{"compound": "MgZn5O6", "space_group": "P31m", "method": "PBE+D4", "calculated maximum gap around the Fermi energy [eV]": 1.072, "calculated gap between the highest occupied and lowest unoccupied levels [eV]": 1.072}
{"compound": "ordered MoSSe0.5Te0.5", "space_group": "P3m1", "method": "DFT-LDA", "calculated maximum gap around the Fermi energy [eV]": 0.352, "calculated gap between the highest occupied and lowest unoccupied levels [eV]": 0.352}
{"compound": "ordered KO3Br0.5Cl0.5", "space_group": "R3m", "system": "neutral chlorine vacancy, calculated in a cell of 70 atoms", "method": "HSEsol", "remark": "doubtful", "calculated maximum gap around the Fermi energy [eV]": 3.380}
{"compound": "α-silicon nitride", "system": "sulfur substitutional on nitrogen (site 4 of 4), 1 in every 16 substituted", "method": "DFT (PBE)", "remark": "doubtful: the moment doesn't fit the electron count, so bands are partly filled on this k-mesh", "calculated maximum gap around the Fermi energy [eV]": 3.964, "calculated gap between the highest occupied and lowest unoccupied levels [eV]": 0.000, "experimental value": "undoped Si3N4 (P31c): optical gap = 5.6 eV (powder, diffuse reflectance edge)"}
{"compound": "CaCd5O6", "space_group": "C2/m", "method": "HSE06 hybrid DFT", "calculated maximum gap around the Fermi energy [eV]": 1.376, "calculated gap between the highest occupied and lowest unoccupied levels [eV]": 1.376}
{"compound": "Ga3Al5N8", "space_group": "P3m1", "system": "C substituting for N (site 6 of 8), 12.5% C", "method": "r2SCAN meta-GGA", "calculated maximum gap around the Fermi energy [eV]": 1.774, "calculated gap between the highest occupied and lowest unoccupied levels [eV]": 0.000}
{"compound": "ZnCd5Te6", "space_group": "P31m", "system": "neutral zinc on the cadmium site (site 2 of 2), calculated in a cell of 36 atoms", "method": "HSE06@PBE", "calculated maximum gap around the Fermi energy [eV]": 1.647, "calculated gap between the highest occupied and lowest unoccupied levels [eV]": 1.647}
{"compound": "lithium orthovanadate (Li3VO4)", "space_group": "Pmn2_1", "method": "HSE06 hybrid DFT", "calculated maximum gap around the Fermi energy [eV]": 5.532, "calculated gap between the highest occupied and lowest unoccupied levels [eV]": 5.532, "experimental value": "optical gap = 3.87 eV (single crystal, UV-visible transmission edge)"}
{"compound": "ordered AlAs0.75P0.25", "space_group": "P-43m", "system": "neutral hydrogen in an interstitial position, calculated in a cell of 32 atoms", "method": "DFT (PBE)", "remark": "doubtful: the moment doesn't fit the electron count, so bands are partly filled on this k-mesh", "calculated maximum gap around the Fermi energy [eV]": 1.147, "calculated gap between the highest occupied and lowest unoccupied levels [eV]": 0.000}
{"compound": "Ge3Si3N8", "space_group": "P-6", "method": "RPBE", "calculated maximum gap around the Fermi energy [eV]": 3.387, "calculated gap between the highest occupied and lowest unoccupied levels [eV]": 3.387}
{"compound": "BaHfO2S", "space_group": "P4mm", "system": "neutral O vacancy, 30-atom cell", "method": "HSE06@PBE", "calculated maximum gap around the Fermi energy [eV]": 3.022, "calculated gap between the highest occupied and lowest unoccupied levels [eV]": 1.063}
{"compound": "Li11CuNb4S16", "space_group": "I-42m", "method": "r2SCAN meta-GGA", "calculated maximum gap around the Fermi energy [eV]": 2.438, "calculated gap between the highest occupied and lowest unoccupied levels [eV]": 2.438}
{"compound": "SrBi2O6", "space_group": "P-31m", "method": "PBE0@PBE", "calculated maximum gap around the Fermi energy [eV]": 3.464, "calculated gap between the highest occupied and lowest unoccupied levels [eV]": 3.464, "experimental value": "optical gap = 2.0 eV (diffuse reflectance)"}
{"compound": "ordered W0.25Mo0.75SSe", "space_group": "Cm", "system": "neutral selenium vacancy (site 4 of 4), calculated in a cell of 24 atoms", "method": "HSE06@PBE", "calculated maximum gap around the Fermi energy [eV]": 0.582, "calculated gap between the highest occupied and lowest unoccupied levels [eV]": 0.582}
{"compound": "MgHgSe2", "space_group": "P3m1", "system": "Sb substituting for Se (next to 1 Hg and 3 Mg), 12.5% Sb", "method": "PBE0", "remark": "doubtful: the moment doesn't fit the electron count, so bands are partly filled on this k-mesh", "calculated maximum gap around the Fermi energy [eV]": 0.321, "calculated gap between the highest occupied and lowest unoccupied levels [eV]": 0.000, "net μ_spin per cell [μB]": 0.745, "maximum local spin moment [μB]": 0.246}
{"compound": "Cd2ZnTe3", "space_group": "P3m1", "system": "gallium substitutional on cadmium (site 1 of 2), 1 in every 8 substituted", "method": "DFT (PBEsol)", "calculated maximum gap around the Fermi energy [eV]": 0.508, "calculated gap between the highest occupied and lowest unoccupied levels [eV]": 0.000}
{"compound": "IGZO (InGaZnO4)", "space_group": "R3m", "system": "magnesium substitutional on zinc, 1 in every 7 substituted", "method": "HSE06@PBE", "calculated maximum gap around the Fermi energy [eV]": 2.987, "calculated gap between the highest occupied and lowest unoccupied levels [eV]": 2.987, "experimental value": "undoped InGaZnO4 (R-3m): band gap = 3.5 eV (single crystal)"}
{"compound": "ordered AlAs0.5Sb0.5", "space_group": "P2", "system": "gallium substitutional on aluminum (site 2 of 2), 1 in every 12 substituted", "method": "DFT-LDA", "calculated maximum gap around the Fermi energy [eV]": 1.055, "calculated gap between the highest occupied and lowest unoccupied levels [eV]": 1.055}
{"compound": "Ga2AlP3", "space_group": "P3m1", "system": "Sn substituting for Ga (site 1 of 2), 1 in 8", "method": "DFT (PBE)", "calculated maximum gap around the Fermi energy [eV]": 1.356, "calculated gap between the highest occupied and lowest unoccupied levels [eV]": 0.000}
{"compound": "15R-silicon carbide", "system": "phosphorus substitutional on silicon (site 3 of 5), 1 in every 20 substituted", "method": "HSE06 hybrid DFT", "calculated maximum gap around the Fermi energy [eV]": 2.591, "calculated gap between the highest occupied and lowest unoccupied levels [eV]": 0.000, "experimental value": "undoped SiC (15R, R3m): band gap = 2.9 eV (300 K)"}
{"compound": "cesium silver antimony chloride (Cs2AgSbCl6)", "space_group": "I4/mmm", "method": "DFT (PBE)", "calculated maximum gap around the Fermi energy [eV]": 1.146, "calculated gap between the highest occupied and lowest unoccupied levels [eV]": 1.146}
{"compound": "α-NaFeO2-type potassium bismuth sulfide", "system": "neutral copper in an interstitial position, calculated in a cell of 28 atoms", "method": "r2SCAN meta-GGA", "calculated maximum gap around the Fermi energy [eV]": 1.581, "calculated gap between the highest occupied and lowest unoccupied levels [eV]": 0.000, "experimental value": "undoped KBiS2 (R-3m): band gap = 1.55 eV (powder, diffuse reflectance)"}
{"compound": "2H-molybdenum diselenide", "system": "neutral hydrogen in an interstitial position, calculated in a cell of 24 atoms", "method": "DFT-LDA", "calculated maximum gap around the Fermi energy [eV]": 0.577, "calculated gap between the highest occupied and lowest unoccupied levels [eV]": 0.000, "experimental value": "undoped MoSe2 (layer-type, P63/mmc): band gap = 1.1 eV"}
{"compound": "hexagonal lithium peroxide", "system": "nitrogen substitutional on oxygen, 1 in every 16 substituted", "method": "DFT (PBE)", "calculated maximum gap around the Fermi energy [eV]": 0.702, "calculated gap between the highest occupied and lowest unoccupied levels [eV]": 0.000, "experimental value": "undoped LiO (P63/mmc): optical gap = 3.0 eV (powder, 295 K, UV/Vis diffuse reflectance)"}
{"compound": "ordered YSc0.5Al0.5N2", "space_group": "R-3m", "system": "neutral aluminum on the scandium site, calculated in a cell of 32 atoms", "method": "B3LYP", "calculated maximum gap around the Fermi energy [eV]": 1.847, "calculated gap between the highest occupied and lowest unoccupied levels [eV]": 1.847}
{"compound": "In2GaAlAs2P2", "space_group": "P1", "system": "neutral P vacancy (next to 1 Al, 2 Ga and 1 In), 32-atom cell", "method": "r2SCAN meta-GGA", "calculated maximum gap around the Fermi energy [eV]": 0.257, "calculated gap between the highest occupied and lowest unoccupied levels [eV]": 0.000}
{"compound": "Si12ON15", "space_group": "Pm", "method": "HSEsol", "calculated maximum gap around the Fermi energy [eV]": 4.677, "calculated gap between the highest occupied and lowest unoccupied levels [eV]": 0.000}
{"compound": "defect chalcopyrite zinc thiogallate", "space_group": "I-4", "method": "DFT (PBEsol)", "calculated maximum gap around the Fermi energy [eV]": 2.362, "calculated gap between the highest occupied and lowest unoccupied levels [eV]": 2.362}
{"compound": "MgZn2O3", "space_group": "P3m1", "system": "neutral Zn interstitial, under +0.75% of biaxial strain in the (0001) plane ({111} on the underlying cubic axes), 24-atom cell", "method": "DFT (PBE)", "calculated maximum gap around the Fermi energy [eV]": 0.821, "calculated gap between the highest occupied and lowest unoccupied levels [eV]": 0.000, "experimental value": "MgZn2O3 (alloy, P63mc): band gap = 3.99 eV (film, optical transmission)"}
{"compound": "PbSi2C3", "space_group": "P6_3mc", "method": "r2SCAN meta-GGA", "calculated maximum gap around the Fermi energy [eV]": 0.726, "calculated gap between the highest occupied and lowest unoccupied levels [eV]": 0.726}
{"compound": "gold(I) bromide (AuBr)", "system": "tellurium substitutional on bromine in a sheet, x_Te = 25%", "method": "WC", "remark": "doubtful: the cells may differ in a second way, such as a distortion that only some of them made, so their differences needn't come from the stated change", "calculated maximum gap around the Fermi energy [eV]": 1.216, "calculated gap between the highest occupied and lowest unoccupied levels [eV]": 0.000}
{"compound": "rock-salt sodium bromide", "system": "chlorine substitutional on bromine, 1 in every 16 substituted", "method": "AM05", "calculated maximum gap around the Fermi energy [eV]": 4.170, "calculated gap between the highest occupied and lowest unoccupied levels [eV]": 4.170, "experimental value": "undoped NaBr (NaCl structure, Fm-3m): band gap = 7.5 eV (approximate value)"}